DFT results

LDA predicts that CsK3NiO4 [Cm, No. 8] has a net magnetic moment of 0.2 μB/atom.
vdW-DF2 gives a BaZnCl4(001) slab [Pbcn, No. 60] (6.8 Å film) an electron affinity of 3.7 eV.
TASK predicts that a neutral Hf-on-Ni antisite defect in Hf4NiAl [I422, No. 97] (24-atom cell) has a density of states within about 0.4 eV of the Fermi level of 0.831 states/eV per atom.
SevenNet-l3i5 (machine-learned potential) gives La4PdPtN4 [Cmmm, No. 65] a volume of 18 Å³/atom.
HSE12 gives a neutral Pd-on-Hf antisite defect (next to 6 Hf, 4 Pd and 5 Si) in Hf3PdNiSi3 [Amm2, No. 38] (48-atom cell) a density of states within about 0.4 eV of the Fermi level of 0.284 states/eV per atom.
r²SCAN gives Sr6S5Se [C2/m, No. 12] (remark: doubtful) a mean electron effective mass of 0.41 m_e.
PBEsol+D3(BJ) gives a neutral Na-on-Ag antisite defect (site 2 of 2) in NaAg2SbBr6 [R3, No. 146] (30-atom cell, from the pure elements) (remark: doubtful: it includes the strain energy of another functional's geometry) a formation energy of -2.9 eV.
LAK gives ordered Nb3Al0.5Ga0.5 [Pm-3, No. 200] a volume of 18 Å³/atom.
PBEsol gives a neutral Ga-on-In antisite defect (site 2 of 2) in ordered In0.4Ga0.6N [Cm, No. 8] (30-atom cell) (remark: doubtful: it relaxed to a cell whose proportions differ from the given one's by over 8%) a calculated widest gap near the Fermi level of 0.321 eV and a calculated gap between filled and empty levels of 0.321 eV. In the lab, In0.4Ga0.6N (alloy, P63mc) shows a band gap of 2.05 eV (film, optical transmission).
PBEsol gives Al substituting for Ga in LaPd2Ga [R-3m] (1 in 8) a substitution energy of -0.1 eV.
HSE06 gives Zn substituting for Mg in Ca2Mg3Pd [R-3m, No. 166] (16.7% Zn) a density of states within about 0.4 eV of the Fermi level of 0.460 states/eV per atom.
PBEsol predicts that CsSnBiBr6 [P-31c, No. 163] has a formation energy of -1.2 eV/atom.
MS1 gives the (100) surface of VIr8Ni2 [C2/m] (19.5 Å film) a work function of 4.8 eV.
r²SCAN+SOC gives a LaPtPdIn(10-10) slab [P6_3mc, No. 186] (12.0 Å film) a work function of 3.4 eV.
LDA gives a Pd5Zn(10-10) slab [P-62m, No. 189] (16.3 Å film) a work function of 4.9 eV.
HSEsol predicts that the (100) surface of HfS [I41md] (11.8 Å film) has an electron affinity of 4.0 eV.
HSE06 gives a (10-11) slab of Mo2O3 (about 10 Å thick) a calculated band gap of 0.0 eV.
PET-MAD-S 1.6 (machine-learned potential) predicts that KPbF2Br [Cmcm] has a shear modulus (Hill average) of 9.60 GPa, a Young's modulus (Hill average) of 25.66 GPa, a Poisson's ratio (Hill average) of 0.336, a longitudinal speed of sound in a polycrystal of 2.712 km/s, a transverse speed of sound in a polycrystal of 1.347 km/s and an elastic Debye temperature of 158.6 K.
EAM (force field) predicts that TaW5Mo4 [P4/mmm, No. 123] has a bulk modulus of 284 GPa.
r²SCAN+D3(BJ)-ATM gives Ir substituting for Al (next to 1 N) in Al6C3N2 [R-3m, No. 166] (1 in 24) a substitution energy of 4.3 eV.
DD-r²SCANH predicts that Cs2Zn3S4 [Ibam, No. 72] has a calculated widest gap near the Fermi level of 4.964 eV and a calculated gap between filled and empty levels of 4.964 eV.
HISS gives a KHS(11-20) slab [R3m, No. 160] (12.3 Å film) a calculated smallest direct gap of 4.547 eV.
BLYP predicts that InO [I4/mmm, No. 139] has a volume of 20 Å³/atom.
HSE06 predicts that ZnIn4Sb4Se [Cm, No. 8] has a calculated band gap of 0.2 eV.
HSE12 predicts that a SrMg2F6(10-11) slab [P-31m, No. 162] (13.6 Å film) has a calculated band gap of 8.9 eV.
PET-OMat-S (machine-learned potential) gives Cu substituting for Ni in WNiAl2 [Fm-3m, No. 225] (1 in 8) a substitution energy of 0.6 eV.
r²SCAN predicts that a CaCu2Al(10-10) slab [P6_3/mmc, No. 194] (10.9 Å film) (remark: doubtful) has a density of states within about 0.2 eV of the Fermi level of 0.405 states/eV per atom.
N12 predicts that Zn substituting for Mn in Rb2NaMnF6 [I4/mmm, No. 139] (1 in 4) has a calculated widest gap near the Fermi level of 1.615 eV and a calculated gap between filled and empty levels of 0.000 eV.
PBEsol predicts that a neutral native Zn interstitial in ZnSnO3 [R32, No. 155] (40-atom cell) has a calculated widest gap near the Fermi level of 0.930 eV and a calculated gap between filled and empty levels of 0.000 eV. When undoped ZnSnO3 (R-3) is measured, the optical gap is 3.7 eV (at an unstated temperature, by optical absorption).
PBEsol predicts that ordered Na0.25Li0.75AuBr2 [R-3m, No. 166] has a volume of 28 Å³/atom.
MACE-MPA-0 (machine-learned potential) gives CoPd2Ni5 [R3m, No. 160] a bulk modulus of 200 GPa.
PET-OMat-S (machine-learned potential) gives a neutral Ga-on-P antisite defect (next to 4 Ga) in ordered In0.2Ga0.8P0.8Sb0.2 [Imm2, No. 44] (30-atom cell, from the pure elements) a formation energy of 1.9 eV.